[HSE06 hybrid DFT] SrLa2CSn [P4/mmm]: calculated E_gap = 0.00 eV
[M06] Ca3CdO4 [Pmmm]: calculated E_gap = 4.29 eV
[HSE06 hybrid DFT] D022 TaNi3, biaxial ε∥ = -2.4%, (001) plane: near-Fermi-level density of states (DOS, window half-width ≈ 0.2 eV) = 0.244 states/eV per atom, average vF = 6.506 10⁵ m/s, E_strain = 17.33 meV atom⁻¹, mean in-plane stress (negative in compression) = -10.18 GPa
[SOGGA] Ni2PtPd [P4/mmm]: calculated E_gap = 0.00 eV
[PET-OMAD-S (machine-learned potential)] SrPdO3 [C2/m], biaxial ε∥ = +2%, (010) plane: E_strain = 7.174 meV atom⁻¹, mean in-plane stress (negative in compression) = 4.154 GPa
[PET-OMat-S (machine-learned potential)] Rb4SSe [P4/mmm]: V/N = 42.3 Å³/atom
[DFT (PBEsol)] Ga2BP3 [P3m1]: elastic stiffness constant C13 = 48.37 GPa, elastic stiffness constant C33 = 240.1 GPa, elastic stiffness constant C44 = 59.79 GPa, VRH Poisson's ratio = 0.232, Vickers hardness (empirical model) = 9.896 GPa, polycrystalline longitudinal sound velocity = 6.917 km s⁻¹
[LDA (VWN)] Cu2SbTe [P-6m2] (remark: doubtful): average vF = 7.989 10⁵ m/s
[r2SCAN meta-GGA] GeSi3 [P2/m], -1% biaxial strain in the (010) plane: E_strain = 2.819 meV atom⁻¹, mean in-plane stress (negative in compression) = -2.200 GPa
[DFT-LDA] matlockite-type BaFCl [P4/nmm], applied [001]–[110] shear of +3.6%: calculated E_gap = 5.10 eV
[r2SCAN meta-GGA] Sc3MgIn2 [P4/mmm]: V/N = 22.4 Å³/atom
[HSE06 hybrid DFT] MoN [P63/mmc], biaxial ε∥ = -1.2%, (11-20) plane: V/N = 9.6 Å³/atom; vs lab value: unstrained MoN (P63mc): volume 10.01 Å³/atom (diffraction)